Computed values

Calculations on Y3LuO6 [R3, #146] with GGA-PBE yield a mean atomic volume of 14.5 Å³/atom.
Calculations on CoPd3GeSi3 [Pm, #6] with PET-OMat-S (machine-learned potential) yield a mean atomic volume of 14.6 Å³/atom.
With GGA-PBEsol, we obtain for AlB2-type HfB2 [P6/mmm, #191] (16 GPa) a mean atomic volume of 9.2 Å³/atom. Experiment gives HfB2 (P6/mmm) at ambient pressure a volume of 9.90 Å³/atom (diffraction).
With PET-OMat-S (machine-learned potential), we obtain for TiMoN2 [P-6m2] a mean atomic volume of 9.9 Å³/atom.
Calculations on ordered Cd0.5Zn0.5S0.75Se0.25 [P3m1, #156] ((0001) biaxial strain, ε = -1.5%) with Stillinger-Weber (force field) yield a mean atomic volume of 22.3 Å³/atom.
Calculations on Ta2Mo3Co3 [Amm2, #38] (6 GPa) with GGA-PBE yield a mean atomic volume of 14.1 Å³/atom.
Calculations on beta-PbF2 (starting from the Aba2 structure) with GGA-PBEsol yield a mean atomic volume of 17.1 Å³/atom. Experimentally, it has a volume of 17.46 Å³/atom (diffraction).
Calculations on SrFe2ZrO6 [Imm2, #44] with GGA-PBEsol yield a mean atomic volume of 10.7 Å³/atom.
Calculations on HfVCSi [R3m] with GGA-PBEsol yield a mean atomic volume of 13.3 Å³/atom.
With CHGNet 0.3.0 (machine-learned potential), we obtain for TlCl [F-43m] a mean atomic volume of 46.8 Å³/atom. Experiment gives TlCl (Pm-3m) a volume of 29.68 Å³/atom (diffraction).
Calculations on C [R-3m] with rev-vdW-DF2 yield a mean atomic volume of 9.0 Å³/atom. Experiment gives C (Fd-3m) a volume of 5.67 Å³/atom (diffraction).
Calculations on Pb2ZrTiO6 [Amm2] with GGA-PBE yield a mean atomic volume of 14.4 Å³/atom.